| Formula | Space group | Case | Theory | Result | experiment |
|---|---|---|---|---|---|
| RuCa₃NaO₆ | R3̄c, #167 | - | DFT-r2SCAN | largest atomic moment 1.55 μB; magnetisation 0.00 T; lead of parallel spins over the best other order -29 meV per magnetic atom | - |
| BeMgSi₂C₃ | P6₃/mmc, #194 | - | DFT-r2SCAN | volume 10 Å³/atom | - |
| FeSrSi₄O₁₀ | P4/ncc, #130 | - | r2SCAN+U | bulk modulus 97 GPa | - |
| TaHf₂AlN₄ | P6₃mc, #186 | - | DFT-r2SCAN | density 11.47 g/cm³; energy above competing phases 256 meV/atom; cohesive energy 6.88 eV/atom; states at Fermi level 0.16 per eV per atom | - |
| MoTa₆PdLa₈O₃₂ | P1, #1 | - | r2SCANh | computed band gap 1.8 eV | - |
| Li₂GeSe₃ | Cc, #9 | - | DFT-HSE06 | computed least direct gap 2.27 eV; computed band gap with spin-orbit coupling 2.20 eV | - |
| cubic barium manganese trioxide | - | - | DFT-HSE06 | volume 12 Å³/atom | BaMnO3 (P63/mmc): volume 13.54 Å³/atom (diffraction) |
| NbRb₃TeS₃ | F4̄3m, #216 | - | r2SCAN+rVV10 | net moment 0.0 μB/atom | - |
| CsCu2NbSe2S2 | P-4 | - | DFT-HSE06 | computed band gap 2.6 eV | - |
| Ra2CePtO6 | P-3m1 | - | r2SCAN+U | volume 16 Å³/atom | - |
| disodium metasilicate (Na₂SiO₃) | Cmc2₁, #36 | point defect Naᵢ | DFT-r2SCAN | binding energy of one added Na atom -2.49 eV; voltage for one added Na atom -2.49 V; volume that one added Na atom takes up 16.5 Å³; change of the cell's net moment with one Na atom added 0.00 μB; voltage at which the first Na enters -2.49 V | - |
| HfNiB2 | Cmcm | (101) surface, no spin | DFT-r2SCAN | work function 4.1 eV | - |